Calculated properties

At the HSE06 level, the (110) surface of Zr3TiRh4 (space group P4/mmm) (4.4 Å film) (remark: doubtful: it includes the strain energy of another functional's geometry) shows an E_surf of 1.6 J/m².
At the MS-PBEl level, the (010) surface of LiVTiSe4 (space group Cm) (8.7 Å film) (remark: doubtful) shows a maximum atom-resolved spin moment of 1.757 μ_B.
According to HSE06, the (10-11) face of Cu3Si2 (space group R-3m) (t_film = 6.9 Å) has an electronic DOS in a window of about ±0.2 eV centered on the Fermi energy of 0.302 states/eV per atom.
At the PBEsol level, the (11-20) face of HgBiAs (space group R3m) (t_film = 10.0 Å) shows a CBM depth below vacuum of 3.8 eV.
According to PBEsol, the (0001) face of Sc3Rh2 (space group P-3m1) (t_film = 5.5 Å) has an electronic DOS in a window of about ±0.2 eV centered on the Fermi energy of 0.672 states/eV per atom.
At the PBEsol level, Cs2AgAuCl2Br4 (space group I4/mmm) shows an effective mass of electrons of 0.24 m_0.
At the r2SCAN level, the (100) face of scheelite-type KRuO4 (t_film = 8.5 Å) shows a nearest-neighbor distance averaged over all atoms of 1.877 Å, a film thickness (nucleus to nucleus) of 8.308 Å and a minimum distance between any two atoms of 1.691 Å.
According to PBEsol, InGa4AsSb4 (space group Imm2) has an atomic volume of 28 A^3/atom.
At the PET-OMat-S (machine-learned potential) level, Ti7PtC5 (space group Cm) (distant dopant pair) shows an energy of the pair relative to the two isolated defects of 0.966 eV.
In the lab, undoped Cd2ZnSe3 (alloy, P63mc) shows a band gap of 1.99 eV (295 K, photoluminescence). According to r2SCAN, In substituting for Cd (site 2 of 2) in Cd2ZnSe3 (space group P3m1) (1 in 8) has a calculated largest spacing between adjacent energy levels near the Fermi level of 0.945 eV and a calculated energy gap between occupied and unoccupied states of 0.000 eV.
At the rev-vdW-DF2 level, the (100) face of LaPt2ZnSi (space group P4/nmm) (t_film = 4.2 Å) shows a WF of 3.8 eV.
At the HISS level, a (001) slab of Fe4Al3 (slab thickness ca. 10 Å, Miller indices {100} in the underlying cubic lattice, In substitution at the outermost Al positions) shows an electronic DOS in a window of about ±0.2 eV centered on the Fermi energy of 0.350 states/eV per atom, a near-EF spin polarization of -9.80 % and a maximum atom-resolved spin moment of 3.025 μ_B.